Computed values

formula  space group  theory  result  experiment
Cs2SnP2Se6  P2_1/c, #14  r²SCANh  unit-cell edge length a 10.224 Å; unit-cell parameter b 13.021 Å; c-axis length 11.482 Å; β angle 94.49 deg  -
AgBiP2S6  P-1, #2  SCAN  unit-cell edge length a 6.440 Å; unit-cell parameter b 7.299 Å; c-axis length 9.771 Å; lattice angle α 93.54 deg; β angle 90.42 deg; γ 96.08 deg  a = 6.383, b = 7.144, c = 9.537 Å (single crystal, 298 K, single-crystal X-ray diffraction, on the paper's own axes)
AuCd-type MoPt  -  DFT (PBE)  unit-cell edge length a 4.501 Å  a = 4.475, b = 2.729, c = 4.914 Å (on the paper's own axes)
monoclinic nickel diphosphide  -  LAK  unit-cell edge length a 6.682 Å; unit-cell parameter b 5.618 Å; c-axis length 5.660 Å; β angle 119.15 deg  a = 6.374, b = 5.616, c = 5.629 Å (single crystal, 100 K, single-crystal X-ray diffraction, on the paper's own axes)
Bi4O3(BO3)2  P2_1/c, #14  r²SCAN0  unit-cell edge length a 11.059 Å; unit-cell parameter b 6.653 Å; c-axis length 11.003 Å; β angle 91.11 deg  -
Li2In2GeS6  Cc  SCAN  unit-cell edge length a 12.265 Å; unit-cell parameter b 7.140 Å; c-axis length 12.217 Å; β angle 110.12 deg  a = 12.165, b = 7.084, c = 12.131 Å (single crystal, 296 K, single-crystal diffraction, on the paper's own axes)
Tl2SnS3  C2/m, #12  r²SCAN0  unit-cell edge length a 23.682 Å; unit-cell parameter b 3.849 Å; c-axis length 7.451 Å; β angle 91.90 deg  -
B2 RhGa  Pm-3m, #221  HSEsol  unit-cell edge length a 2.974 Å  a = 3.01 Å (CsCl type)
B20 RuGe  -  r²SCAN+D3  unit-cell edge length a 4.830 Å  a = 4.847 Å (X-ray diffraction)
orthorhombic heptachromium tricarbide  -  AM05  unit-cell edge length a 4.433 Å; unit-cell parameter b 6.851 Å; c-axis length 11.922 Å  a = 4.526, b = 7.01, c = 12.142 Å (diffraction, on the paper's own axes)
ZrGeTe4  Cmc2_1, #36  r²SCAN+rVV10  unit-cell edge length a 4.007 Å; unit-cell parameter b 16.194 Å; c-axis length 11.078 Å  a = 3.979, b = 15.93, c = 10.996 Å (150 K, diffraction, on the paper's own axes)
NaVSi2O6 pyroxene  -  DFT (PBEsol)  unit-cell edge length a 9.720 Å; unit-cell parameter b 8.713 Å; c-axis length 5.253 Å; β angle 107.05 deg  a = 9.634, b = 8.741, c = 5.296 Å (on the paper's own axes)
monoclinic CaSi2O5  -  LAK  unit-cell edge length a 6.378 Å; unit-cell parameter b 8.421 Å; c-axis length 6.564 Å; β angle 113.36 deg  a = 6.342 Å (single crystal, single-crystal X-ray diffraction at room pressure, on the paper's own axes)
barium manganese arsenide (BaMn2As2)  I4/mmm, #139  HSE06+D3  unit-cell edge length a 4.143 Å; c-axis length 13.258 Å  a = 4.169, c = 13.473 Å (tetragonal ThCr2Si2-type, single crystal, 293 K, single-crystal x-ray diffraction)
Rb5Li6B11O22  C2  DFT (PBEsol)  unit-cell edge length a 11.657 Å; unit-cell parameter b 7.139 Å; c-axis length 13.733 Å; β angle 107.36 deg  -
B19 TiPd  Pmma  r²SCANh  unit-cell edge length a 4.505 Å; unit-cell parameter b 2.829 Å; c-axis length 4.857 Å  a = 4.55 Å (powder, X-ray diffraction, on the paper's own axes)
BaEu2ZnO5  Pnma  RPBE  unit-cell edge length a 12.749 Å; unit-cell parameter b 5.881 Å; c-axis length 7.386 Å  a = 12.536, b = 5.791, c = 7.179 Å (diffraction, on the paper's own axes)
CaSnO3  Pnma  B3LYP  unit-cell edge length a 5.723 Å; unit-cell parameter b 7.960 Å; c-axis length 5.555 Å  a = 3.92 Å (perovskite, cubic or pseudocubic perovskite cell, on the paper's own axes)
SnP2S6  R3, #146  rVV10  unit-cell edge length a 6.090 Å; c-axis length 19.390 Å  a = 5.999, c = 19.424 Å (layered rhombohedral R3, hexagonal setting)
CuSe3Br  Pmna, #53  optB86b-vdW  unit-cell edge length a 14.432 Å; unit-cell parameter b 4.486 Å; c-axis length 7.677 Å  a = 14.363, b = 4.488, c = 7.696 Å (diffraction, on the paper's own axes)
BiCuOSe  P4/nmm  revTPSS  unit-cell edge length a 3.915 Å; c-axis length 8.857 Å  a = 3.93, c = 8.932 Å (293 K, neutron powder diffraction)
Sc3CrO6  R-3, #148  r²SCAN0  unit-cell edge length a 8.731 Å; c-axis length 10.185 Å  a = 8.82, c = 10.22 Å
cobalt diphosphide (CoP2)  P2_1/c, #14  HSE06+D3  unit-cell edge length a 5.434 Å; unit-cell parameter b 5.445 Å; c-axis length 5.495 Å; β angle 115.98 deg  a = 5.55, b = 5.54, c = 5.61 Å (powder, on the paper's own axes)
Cu3Au-type ScPt3  -  r²SCANh  unit-cell edge length a 3.969 Å  a = 3.954 Å (diffraction)